Computed values

PaN (space group Fm3̄m); GGA-PBEsol; volume: 14.8 Å³ per atom
WP (space group P6̄m2); PET-OMat-S (machine-learned potential); volume: 14.6 Å³ per atom [experiment: WP (Pnma): volume = 14.39 Å³/atom (diffraction)]
Ti₃HfSi₃Ge (space group Pm); GGA-PBE; volume: 15.8 Å³ per atom
RuSi₂ (space group Fm3̄m); GGA-PBE; volume: 15.3 Å³ per atom
LiPd2Cd (space group Fm-3m); PET-MAD-S 1.6 (machine-learned potential); volume: 15.5 Å³ per atom
TiO2 (space group P42/nmc); DFT-LDA; volume: 9.3 Å³ per atom [experiment: TiO2 (P42/mnm): volume = 10.39 Å³/atom (diffraction)]
Y₂GaAs₃ (space group Cmcm), external pressure of 6 GPa; AM05; volume: 24.9 Å³ per atom
ZrGeSi₂O₈ (space group C2/m), +0.8% biaxial strain parallel to (001); r²SCAN; volume: 9.5 Å³ per atom
GeSn3O8 (space group P-4m2); GGA-PBE; volume: 13.4 Å³ per atom
B2 TiPt (space group Pm-3m); EAM (force field); volume: 16.7 Å³ per atom [experiment: volume = 16.26 Å³/atom (diffraction)]
tetragonal RuNb, -1% [110] uniaxial strain; GGA-PBE; volume: 16.1 Å³ per atom [experiment: unstrained RuNb (P4/mmm): volume = 15.21 Å³/atom (diffraction)]
BiSeI (space group Pnma), +1.6% [010] uniaxial strain; PET-OMAD-S+D3(BJ) (machine-learned potential); volume: 29.2 Å³ per atom [experiment: unstrained BiSeI (Pnma): volume = 32.34 Å³/atom (293 K, diffraction)]
PdAu (space group R-3m); GGA-PBE; volume: 16.6 Å³ per atom
Y₂O₃ (space group P2₁/m), +0.75% biaxial strain parallel to (010); MACE-MPA-0 (machine-learned potential); volume: 14.2 Å³ per atom [experiment: unstrained Y2O3 (Ia-3): volume = 14.81 Å³/atom (diffraction)]
Cr3Pt (space group P63/mmc); GGA-PBEsol; volume: 12.3 Å³ per atom [experiment: Cr3Pt (Pm-3n): volume = 13.03 Å³/atom (diffraction)]
MoTiS₄ (space group P6̄m2), -3% biaxial strain parallel to (0001); PBE+D3(BJ); volume: 16.8 Å³ per atom